CdLi4N2 (#166) by DFT-LDA -> hole mass (harmonic mean over directions) 1.144 m_e
AuTa4 (#69), under biaxial strain of -2% in the (010) plane by EAM (force field) (remark: doubtful: it relaxed to a cell whose proportions differ from the given one's by over 8%) -> lowest optical phonon at the zone centre (negative if imaginary) 25.21 cm⁻¹
gallium(III) nitride (#160), under biaxial strain of -0.8% in the (0001) plane by r2SCAN meta-GGA -> lowest optical phonon at the zone centre (negative if imaginary) 89.74 cm⁻¹, mean electronic relative permittivity 5.427, long-wavelength refractive index (mean over directions) 2.330, birefringence (extraordinary less ordinary index) 0.032; vs experimental value: unstrained GaN (P63mc): electronic permittivity = 5.35, refractive index = 2.33
Al5Zn (#2) by AM05 (remark: doubtful: the cells may differ in a second way, such as a distortion that only some of them made, so their differences needn't come from the stated change) -> density of states within about 0.2 eV of the Fermi level 0.364 states/eV per atom
Ta3Nb (Fm-3m) by r2SCAN meta-GGA -> phonon-limited resistivity at 300 K 15.8 μΩ cm
PbCd2Te3 (Pmn21) by r2SCAN meta-GGA (remark: without LO-TO splitting) -> highest zone-center phonon frequency 155 cm-1
SnMg2S3O (#8), strained +3.6% in shear between [001] and [010] by HSE06 hybrid DFT -> calculated band gap 1.33 eV
SnTiSc2O7 (#8) by DFT-LDA -> calculated band gap 4.06 eV
Mg6CdS7 (#160) by r2SCAN+rVV10 -> mean electron effective mass 0.31 m_e
KNaSe (F-43m) by DFT (PBEsol) -> shear modulus (Hill average) 7.85 GPa, Young's modulus (Hill average) 20.90 GPa, highest zone-centre vibration of the computed cell 185.6 cm⁻¹, energy of mixing from Na2Se and K2Se in the Fm-3m structure 46.06 meV/atom, Poisson's ratio (Hill average) 0.332, longitudinal speed of sound in a polycrystal 3.556 km/s
FrCsKLaI6 (F-43m) by r2SCAN meta-GGA -> density 3.949 g/cm³, mean distance to the nearest neighbour 3.452 Å, lattice constant a 12.96 Å, mean distance from Fr to its 12 nearest neighbours 4.585 Å, mean distance from Cs to its 12 nearest neighbours 4.585 Å
WAgNi4 (F-43m) by r2SCAN meta-GGA -> volume 12.1 Å³/atom
Mo2NbSi6 (#21), under biaxial strain of -1% in the (001) plane by HSE06 hybrid DFT -> volume 13.4 Å³/atom
η-trimanganese dinitride by HSE06 hybrid DFT -> volume 11.3 Å³/atom
AgKC2 (#123) by DD-r2SCANH -> calculated smallest direct gap 4.730 eV
CoRh3 (#221) by r2SCAN meta-GGA (remark: without LO-TO splitting) -> highest zone-center phonon frequency 217 cm-1
TiSi2-type Al2Ru by HSE06 hybrid DFT -> calculated band gap 0.59 eV; vs experimental value: band gap = 0.3 eV (polycrystal, 95% dense, Arrhenius fit of resistivity above 500 K)
NbCrSr2O6 (#12), pressure: 4 GPa by r2SCAN meta-GGA (remark: not the ground state) -> lowest optical phonon at the zone centre (negative if imaginary) 40.38 cm⁻¹
Zn2Al2Ba (#139) by DFT (PBEsol) -> resistivity times mean free path, ρλ (in the basal plane) 11.59 10⁻¹⁶ Ω m², resistivity times mean free path, ρλ (along c) 18.59 10⁻¹⁶ Ω m², Poisson's ratio (Hill average) 0.228, longitudinal speed of sound in a polycrystal 4.615 km/s, transverse speed of sound in a polycrystal 2.741 km/s, elastic Debye temperature 324.8 K
Bi2CsF7 (#65), +1.5% uniaxial deformation along [001] by HSE06 hybrid DFT -> volume 20.1 Å³/atom
Zn2La3Ba (#99) by PET-OMat-S (machine-learned potential) -> shear modulus (Hill average) 14.98 GPa, Young's modulus (Hill average) 37.37 GPa, elastic constant C11 43.15 GPa, elastic constant C12 20.51 GPa, elastic constant C13 16.38 GPa, elastic constant C33 32.32 GPa
Ga2In2P3As (#42) by DFT (PBEsol) -> volume 23.3 Å³/atom
Hf2W2N3 (Imm2) by DFT (PBEsol) -> volume 11.8 Å³/atom
WPtNi2 (I-4m2) by PET-OMat-S (machine-learned potential) -> shear modulus (Hill average) 81.92 GPa, Young's modulus (Hill average) 221.7 GPa, elastic constant C11 300.5 GPa, elastic constant C12 243.2 GPa, elastic constant C13 203.8 GPa, elastic constant C33 365.0 GPa